Q: What does PBEsol give for YNaOS [Pmm2]?
A: The incompressibility is 33 GPa.

Q: What does PBEsol give for Pb [Fm-3m]?
A: The incompressibility is 48 GPa.
Experimentally, it has a bulk modulus of 43 GPa (fcc).

Task: estimate the PBEsol result for Ga3P2Sb [I-4m2] (on the lattice of Ga3As2Sb).
Answer: incompressibility 46 GPa

Q: What does LDA give for WS2 [Pa-3]?
A: The incompressibility is 178 GPa.
As measured, WS2 (P63/mmc) has a bulk modulus of 61 GPa.

Q: What does PET-OMAD-S (machine-learned potential) give for Ta3Pb [Pm-3n]?
A: The incompressibility is 174 GPa.

Task: estimate the MACE-MPA-0 (machine-learned potential) result for Sc2Ga2SiO8 [C2/m].
Answer: incompressibility 148 GPa

Q: What does MACE-MPA-0 (machine-learned potential) give for Ga4InN4Sb [R3m]?
A: The incompressibility is 52 GPa.

Q: What does PET-MAD-S 1.6 (machine-learned potential) give for Sn3Si5 [P3m1]?
A: The incompressibility is 64 GPa.

Q: What does PET-OMat-S (machine-learned potential) give for TiNbTaSi6 [P2]?
A: The incompressibility is 164 GPa.

Task: estimate the EAM (force field) result for CoPt2Al [R3m].
Answer: incompressibility 199 GPa

Q: What does PBE give for diamond cubic Si [Fd-3m]?
A: The incompressibility is 88 GPa.
Experiment gives it a bulk modulus of 97.8 GPa.

Q: What does LDA give for In3PAs2 [Imm2]?
A: The incompressibility is 63 GPa.

Task: estimate the SevenNet-l3i5 (machine-learned potential) result for AgLiB2C2 [P-3m1] (remark: doubtful: it relaxed to a cell whose proportions differ from the given one's by over 8%).
Answer: incompressibility 145 GPa

Task: estimate the MACE-MPA-0 (machine-learned potential) result for SnCsI2Br perovskite [P4/mmm].
Answer: incompressibility 18 GPa

Task: estimate the SevenNet-l3i5 (machine-learned potential) result for Li2KAsO4 [I-42m].
Answer: incompressibility 50 GPa

Task: estimate the PET-OMat-S (machine-learned potential) result for CuCo [C2/m].
Answer: incompressibility 165 GPa

Task: estimate the PBE result for TaHgO3 [Pm-3m].
Answer: incompressibility 199 GPa

Task: estimate the r2SCAN+rVV10 result for Sr2SiN2Cl2 [C2/m].
Answer: incompressibility 44 GPa

Q: What does SevenNet-0 (machine-learned potential) give for HgAuNa [P-6m2]?
A: The incompressibility is 28 GPa.

Q: What does PET-OMat-S (machine-learned potential) give for RuCo4Si10 [C2/m]?
A: The incompressibility is 157 GPa.

Task: estimate the LDA result for beta-Sn3N4.
Answer: incompressibility 121 GPa
As measured, Sn3N4 (γ, spinel, Fd-3m) has a bulk modulus of 149 GPa (equation of state).

Q: What does PET-OMat-S (machine-learned potential) give for Ni3PtSiGe3 [Pm]?
A: The incompressibility is 140 GPa.

Task: estimate the vdW-DF-C09 result for TiS2 [P-3m1] (on the lattice of SnS2).
Answer: incompressibility 10 GPa
In experiments on TiS2 (P-3m1), the bulk modulus is 45.9 GPa (by x-ray diffraction under pressure).

Q: What does CHGNet 0.3.0 (machine-learned potential) give for SnNbSr2O6 [P4/mmm]?
A: The incompressibility is 152 GPa.

Q: What does PBEsol give for CsCl-type LiMg?
A: The incompressibility is 26 GPa.

Task: estimate the GFN1-xTB (tight binding) result for AlIn2P2As [I-4m2].
Answer: incompressibility 66 GPa

Task: estimate the PBEsol result for ScAlN2 [P4/mmm].
Answer: incompressibility 227 GPa

Q: What does PBE give for fcc Pd?
A: The incompressibility is 166 GPa.
Experimentally, Pd (Fm-3m) has a bulk modulus of 180.8 GPa (fcc).

Task: estimate the PBE result for PbNbO3 [Pm-3m].
Answer: incompressibility 178 GPa

Task: estimate the PET-OMat-S (machine-learned potential) result for MgY2NiLi [Cmmm].
Answer: incompressibility 37 GPa

Task: estimate the r2SCAN result for rock-salt TiN [Fm-3m].
Answer: incompressibility 297 GPa
Experimentally, it has a bulk modulus of 325 GPa (cubic).

Task: estimate the SevenNet-l3i5 (machine-learned potential) result for V2HfC3 [C2/m].
Answer: incompressibility 270 GPa